Calculations on InCu$_2$Rh [P4/mmm, #123] (+1.2% uniaxial strain along [001]) with r2SCAN+D3(BJ)-ATM+SOC yield an atomic volume of 14.1 Å³ per atom. Calculations on Ga$_2$Mn$_2$Ge [P$\bar{3}$m1, #164] with r2SCAN+rVV10 yield an atomic volume of 15.0 Å³ per atom. With DFT (PBEsol), we obtain for ThNF [R$\bar{3}$m, #166] (+0.75% biaxial strain in the (0001) plane) an atomic volume of 15.5 Å³ per atom. Calculations on Be$_2$LiNaP$_2$ [P$\bar{3}$m1, #164] with r2SCAN meta-GGA yield an atomic volume of 15.5 Å³ per atom. Calculations on Sc$_2$Te$_3$ [P$\bar{3}$m1, #164] with PBEsol on HSE06 bands+SOC yield an isotropically averaged electron mobility μ$_e$ at room temperature of 73.28 cm² V⁻¹ s⁻¹, an electron mobility perpendicular to the c axis at room temperature of 79.76 cm² V⁻¹ s⁻¹, an electron mobility μ$_e$ in the c direction at room temperature of 60.31 cm² V⁻¹ s⁻¹, a hole mobility μ$_h$ at room temperature (averaged over directions) of 197.8 cm² V⁻¹ s⁻¹, a 300 K ab-plane hole mobility μ$_h$ of 258.5 cm² V⁻¹ s⁻¹ and a 300 K hole mobility along the crystallographic c axis of 76.48 cm² V⁻¹ s⁻¹. With BLYP, we obtain for TiAg$_4$Te$_4$ [I$\bar{4}$2m, #121] an atomic volume of 33.1 Å³ per atom. With N12, we obtain for MoW$_2$Nb$_3$ [P2/m, #10] a density of electronic states g(E) within roughly 0.2 eV on either side of the Fermi level of 0.642 states/eV per atom. With r2SCAN meta-GGA, we obtain for UCu$_3$O$_4$ [I4/mmm, #139] (remark: doubtful) a min. optical phonon freq. at Γ (imag. as negative) of -56.42 cm⁻¹. With r2SCAN+D3(BJ)-ATM, we obtain for MgCaC$_3$ [Pmn2$_1$, #31] a directionally averaged hole effective mass (harmonic mean) of 1.168 m0 and a maximum phonon frequency at Γ (simulation cell) of 1783 cm⁻¹. Calculations on CdAg$_2$GeSeTe$_3$ [Cm, #8] (+1% uniaxial strain along [100]) with vdW-DF-C09 yield a strain energy of 0.335 meV atom⁻¹ and a longitudinal stress in uniaxial tension (+) or compression (−) of 0.324 GPa. Calculations on Y$_2$SSe$_2$ [Immm, #71] with r2SCAN meta-GGA yield an E$_{form}$ of -2.26 eV/atom. With DFT-LDA, we obtain for Ca3MgCdAl [I4/mmm] an atomic volume of 25.7 Å³ per atom. With HSE06 hybrid DFT, we obtain for MgGeAs$_2$ [I$\bar{4}$2d, #122] a calculated lowest direct bandgap of 1.497 eV. Calculations on L10 PtCo [P4/mmm, #123] (-1% uniaxial strain along [001]) with r2SCAN meta-GGA yield a min. optical phonon freq. at Γ (imag. as negative) of 159.8 cm⁻¹. Calculations on Hf$_2$NbTiCr$_2$N$_6$ [C2, #5] with HSE06 hybrid DFT yield an atomic volume of 10.5 Å³ per atom. Calculations on Al$_4$W$_2$La [I4/mmm, #139] with r2SCAN meta-GGA yield a ρ of 8.110 g/cm^3, a mean distance to the closest neighbouring atom of 2.704 Å, a lattice constant a of 6.839 Å, a lattice parameter c of 5.380 Å and a mean bond length between the W site and its 10 nearest neighbours of 2.794 Å. With DFT (PBEsol), we obtain for Sn$_2$Zn$_4$AuCuCa$_2$ [Amm2, #38] a mean bond length at the Cu site for 5-fold coordination of 2.455 Å. Calculations on Ti3GaC [Pm-3m] with SG4 yield an E$_{form}$ of -0.70 eV/atom. When V2CGe (P63/mmc) is measured, the resistivity is 21 μΩ cm (295 K). With r2SCAN meta-GGA, we obtain for V$_2$CGe MAX phase a phonon-limited in-plane resistivity ρ$_{ab}$ at room temperature of 28.48 μΩ-cm, a 300 K lattice-scattering resistivity along c of 31.30 μΩ-cm, an electron-phonon coupling constant λ of 0.490 and an electron MFP at room temperature of 4.529 nm. With r2SCAN meta-GGA, we obtain for SnThLi$_2$Se$_4$ [P2/m, #10] (-3% biaxial strain in the (001) plane) (remark: without LO-TO splitting) a top zone-centre optical mode of 252 cm⁻¹. With GFN1-xTB (tight binding), we obtain for GeSi$_7$ [Cm, #8] (-1.6% biaxial strain in the (001) plane) (remark: without LO-TO splitting) a top zone-centre optical mode of 461 cm⁻¹. Calculations on Cs2SeF2Cl4 [I4/mmm] (+0.75% uniaxial strain along [110]) with r2SCAN meta-GGA (remark: without LO-TO splitting) yield a top zone-centre optical mode of 450 cm⁻¹. Calculations on ZnNiLu$_2$Si$_2$ [Pmm2, #25] with BLYP (remark: doubtful: it includes the strain energy of another functional's geometry) yield an E$_{form}$ of -0.55 eV/atom. Calculations on Mo$_2$WSi$_6$ [C222, #21] with DFT (PBEsol) (remark: without LO-TO splitting) yield a top zone-centre optical mode of 421 cm⁻¹.